Computed values

compound  symmetry  experimental value  functional  result
PtTe  R3̄m  volume 22.65 Å³/atom (diffraction)  r2SCAN+rVV10  average volume per atom 22.9 Å³ per atom
SrLaIr  F4̄3m  -  DFT (PBE)  net spin moment 0.00 μB per atom
lutetium oxide fluoride  F4̄3m  -  r2SCAN, from the elastic constants  polycrystalline longitudinal sound velocity 5.39 km/s; polycrystalline transverse sound velocity 2.88 km/s; θD from the elastic constants Cij 409 K
yttrium dioxycarbonate  Cm  -  DFT (r2SCAN)  net spin moment 0.00 μB per atom
K₂NiP  Cmcm  -  DFT (r2SCAN)  density 2.74 g/cm^3; atomisation energy per atom 2.77 eV/atom; D(EF) 0.267 per eV per atom
Lu2HgS4  P2/c  -  r2SCAN+rVV10  density 6.50 g/cm^3; atomisation energy per atom 4.89 eV/atom
BaLuInO4  Pnma  -  hybrid DFT (HSE06)  computed bandgap 4.34 eV
La₂Si (101)  I4/mcm  -  DFT (PBE)  surface energy 0.69 J m-2
Co₃Se₈ (101̄1)  R3̄  -  learned potential, on a structure that it relaxed and DFT didn't  adsorption energy of atomic hydrogen with the structure optimized and evaluated by a machine-learning potential -0.22 eV; adsorption energy of atomic sulfur with the structure optimized and evaluated by a machine-learning potential 0.00 eV; adsorption energy of H relative to that of S from a machine-learned potential (structures relaxed with the same potential) -0.22 eV
Ba₃Sc₂O₅I₂  I4/mmm  -  DFT (r2SCAN)  total (electronic + ionic) dielectric constant 16.0
KNdTi2O6  P4/mmm  -  DFT (r2SCAN)  density 4.10 g/cm^3; E_hull (compound itself excluded from the hull) 65 meV atom⁻¹
ordered Cs₀.₂₅K₀.₇₅F  Pm3̄m  -  DFT (r2SCAN)  ΔEf -2.85 eV/atom